Calculated properties

HfTiS4 (P2/m), freestanding sheet, 3 monolayers; PBE+D3(BJ) (remark: doubtful: the result may have an error that comes from the set-up or the analysis); mean nearest-neighbor separation: 2.448 Å
(11-20)-oriented wurtzite cadmium monosulfide surface, 10.3 Å slab; HSE06@PBE; calculated direct band gap: 2.671 eV; vs measured: bulk CdS (P63mc): band gap = 2.4 eV (295 K)
gallium monosulfide (P-6m2); PBE+D3(BJ); directional harmonic mean hole mass ⟨1/mh*⟩⁻¹: 0.395 m0
TiSn2Se6 (R-3), neutral Li interstitial, 36-atom cell; LDA; electronic DOS in a window of about ±0.4 eV centered on the Fermi energy: 0.437 states/eV per atom
(110)-oriented FePt2Ni surface (P4/mmm), 3.8 Å slab; LDA; work function φ: 5.40 eV
2H-WS2 (P63/mmc), sheet, 2 layers; LDA; electron affinity (EA): 4.17 eV; vs measured: WS2 (R3m): electron affinity = 3.62 eV (film, 1 layer, inverse photoemission with UPS)
Ta3Nb3C2N4 (Cm); r2SCAN; electronic DOS in a window of about ±0.4 eV centered on the Fermi energy: 0.329 states/eV per atom
BaSrTi2O6 (Fm-3m); rigid-ion Morse (force field); mean atomic volume: 12.5 Å³ per atom
Sn4Se5S3 (Cm); r2SCAN+D3(BJ)-ATM; directional harmonic mean hole mass ⟨1/mh*⟩⁻¹: 0.860 m0
ilmenite-type magnesium metagermanate; PBE0@PBE; calculated direct band gap: 6.517 eV; vs measured: MgGeO3 (Pbca): optical gap = 5.68 eV (polycrystal, 295 K, diffuse reflectance)
Fe2AsCl (P4mm), freestanding sheet, 2 monolayers; PBEsol (remark: doubtful); work function φ: 5.18 eV
(0001)-oriented Hf3Sb surface (P63/mmc), 10.3 Å slab; LDA; electronic DOS in a window of about ±0.2 eV centered on the Fermi energy: 0.759 states/eV per atom
(001)-oriented rock-salt rubidium bromide surface (Fm-3m), 10.2 Å slab; HSE06; calculated band-gap energy: 5.33 eV; vs measured: bulk RbBr (rock salt, Fm-3m): band gap = 7.2 eV (mostly low-temperature values)
Sc3InN4 (Cmmm), Al replacing In, on 1 of 4 sublattice sites; PBEsol; substitution energy: -2.54 eV
CoNiSi4 (P4/mmm), Pt replacing Ni, on 1 of 4 sublattice sites; r2SCAN; lattice constant a: 3.796 Å; lattice parameter c: 5.414 Å; ⟨dNN⟩ (dopant site, 8-fold coordination): 2.439 Å; volume change per atom: 2.931 %
CoPtSi4 (P4/mmm); PBEsol; lattice constant a: 3.825 Å; lattice parameter c: 5.777 Å; ρ_calc: 7.197 g cm⁻³; mean nearest-neighbor separation: 2.344 Å; average nearest-neighbor distance around Pt (CN = 8): 2.482 Å
(11-20)-oriented wurtzite indium mononitride surface (P63mc), 3.6 Å slab; HSEsol; electron affinity (EA): 4.23 eV; vs measured: InN (P63mc): electron affinity = 5.8 eV
InAl3O6 (R3), neutral In monovacancy, supercell size: 40 atoms, reference: pure elements; PBEsol (remark: doubtful: it includes the strain energy of another functional's geometry); formation energy E_f: 7.93 eV
GaAl4As5 (Cm), Cd replacing Al (site 4 of 4), on 1 of 20 sublattice sites; PBEsol; lattice constant a: 13.34 Å; lattice constant b: 4.022 Å; lattice parameter c: 9.830 Å; ⟨dNN⟩ (dopant site, 4-fold coordination): 2.582 Å; volume change per atom: 0.681 %
Pd (Fm-3m), (111) surface, 11.2 Å film; MACE-MPA-0 (machine-learned potential); specific surface energy: 1.35 J/m^2; vs measured: Pd (fcc, Fm-3m): mean surface energy = 2.1 J/m²
Sc2GaAl3N6 (C2/m); PET-OMat-S (machine-learned potential); formation energy per atom: -1.24 eV/atom
(0001)-oriented Sr3CrN3 surface (P63/m), 13.1 Å slab; r2SCAN (remark: doubtful); work function φ: 2.45 eV
(0001)-oriented Ba3GaN3 surface (P63/m), 8.5 Å slab; LAK; VBM depth below vacuum: 3.02 eV
VInB2O6 (R-3), Pb replacing vanadium, on 1 of 4 sublattice sites; PBE; lattice constant a: 4.811 Å; lattice parameter c: 15.89 Å; ⟨dNN⟩ (dopant site, 6-fold coordination): 2.442 Å; volume change per atom: 5.977 %